Ba4 O7 Ru2 S1 (space group No. 12) | DFT-r2SCAN | density 6.476 g/cm³ | mean distance to the nearest neighbour 2.223 Å | lattice constant a 5.838 Å | lattice constant b 13.58 Å | lattice constant c 5.817 Å | β of the conventional cell 95.21 °
Mn5 Rh1 (space group No. 38) | RPA@r2SCAN | energy of formation 0.0 eV per atom
Br2 Nb1 S1 (space group No. 5) | rev-vdW-DF2 | volume 26 Å³ per atom
Sn2GeSi (space group I-42d) | BEEF-vdW | volume 29 Å³ per atom
Hg1 Se4 Zn3 (space group No. 42), Amm2 configuration | Stillinger-Weber (force field) | volume 24 Å³ per atom
Al4 Co8 Nb3 Ti1 (space group No. 221) | DFT-PBEsol | volume 13 Å³ per atom
Cu1 In2 S4 (space group No. 82) | MACE-MPA-0 (machine-learned potential) | bulk modulus 17 GPa
lithium hexafluorostannate (space group No. 146) | TASK | mean electron mass 1.30 electron masses
Ag6 Si2 Sr1 (space group No. 123), at the lattice parameters of CaAg₆Si₂ | SCAN+rVV10 | calculated band gap 0.0 eV
La2NiO4 (space group I4/mmm), +4.5% uniaxial strain along [001], other dimensions held | DFT-HSE06 (remark: not the ground state; doubtful) | calculated band gap 1.0 eV [expt.: unstrained La2NiO4 (K2NiF4 type, I4/mmm): band gap = 4.0 eV]
A15 V₃Sn, biaxial ε_∥ = -1%, (111) plane | r2SCAN+SOC | volume 15 Å³ per atom [expt.: unstrained V3Sn (Pm-3n): volume = 15.23 Å³/atom (diffraction)]
Ag2 Ni5 Sn1 (space group No. 139) | SevenNet-0 (machine-learned potential) | volume 14 Å³ per atom
antimony (space group No. 12) | r2SCAN+D3(BJ) | volume 31 Å³ per atom [expt.: Sb (R-3m): volume = 29.96 Å³/atom (4 K, diffraction)]
Be1 Cd1 O4 Si1 (space group No. 82), at the lattice parameters of BeCdGeO₄ | DFT-HSE06 | elastic constant C33 110.5 GPa | elastic constant C44 69.99 GPa | Poisson's ratio (Hill average) 0.245 | longitudinal speed of sound in a polycrystal 6.468 km/s | transverse speed of sound in a polycrystal 3.757 km/s | elastic Debye temperature 540.2 K
C1 N6 O1 (space group No. 62), biaxial ε_∥ = +0.75%, (001) plane | r2SCAN+D3(BJ) (remark: doubtful: the pseudopotential, basis or grid may have caused an error) | volume 13 Å³ per atom [expt.: unstrained C1 N6 O1 (Pnma): volume = 13.58 Å³/atom (150 K, diffraction)]
K2 Pd1 S2 (space group No. 36) | DFT-PBEsol | volume 24 Å³ per atom
C₅H₅Br₅ (space group No. 14), at p = 4 GPa | v2-sregTM | calculated band gap 3.6 eV
ScCa2TaO6 (space group Fm-3m), on the lattice of ScPb2TaO6 | TPSS (remark: doubtful) | hole mass (harmonic mean over directions) 1.311 m_e
Al1 Ga1 Mg1 O4 (space group No. 160) | MACE-MPA-0 (machine-learned potential) | volume 11 Å³ per atom
Cd7 S1 Te6 (space group No. 160), biaxial ε_∥ = +1%, (0001) plane | DFT-PBEsol | calculated band gap 0.4 eV
Al3 Cd2 Ga1 Te8 (space group No. 5) | DFT (LDA) (remark: doubtful: it includes the strain energy of another functional's geometry) | energy of formation -0.4 eV per atom
Fe1 Ni3 Pd1 Pt3 (space group No. 99) | DFT-r2SCAN | density of states within about 0.2 eV of the Fermi level 0.924 states/eV per atom | spin polarisation near the Fermi level -63.68 % | largest spin moment on one atom 3.269 μB
O10 Sr4 Zr3 (space group No. 139) | DD-r2SCANH | calculated band gap 5.7 eV
Co9 Cr1 V2 (space group No. 123) | DFT-PBEsol (remark: without LO-TO splitting) | top optical phonon 310 cm⁻¹
Sb3 Sn1 (space group No. 166), under uniaxial strain of +2% in the [112̄0] direction | DFT-r2SCAN | mean transverse strain -0.745 %
Au2 Ca1 Ga4 Y1 (space group No. 38) | LAK | density of states within about 0.2 eV of the Fermi level 0.210 states/eV per atom
In2 Se1 Te1 (space group No. 69), (010) plane strained biaxially by -2.25%, remaining dimensions unchanged | optB88-vdW | calculated band gap 0.0 eV
C₆H₁₆B₂Cl₄N₂ (space group No. 2) | HSE06+D3 | calculated band gap 7.4 eV
Cl1 Fe1 O4 W1 (space group No. 59), moments alternating up-down-up-down | DFT (LDA) | net moment 0.0 μB per atom
calcium orthostannate (space group No. 55), biaxial ε_∥ = -1.5%, (010) plane | DFT-HSE06 | longest distance from O to its first shell of neighbours 2.514 Å | strain normal to the (010) plane 1.539 %
indium(I) sulfide (space group No. 42) | DFT-PBEsol | density of states within about 0.2 eV of the Fermi level 0.316 states/eV per atom | mean Fermi velocity 7.199 10⁵ m/s
Ni3RhPt4 (space group I4/mmm) | DFT-r2SCAN (remark: doubtful: it includes the strain energy of another functional's geometry) | energy of formation -0.1 eV per atom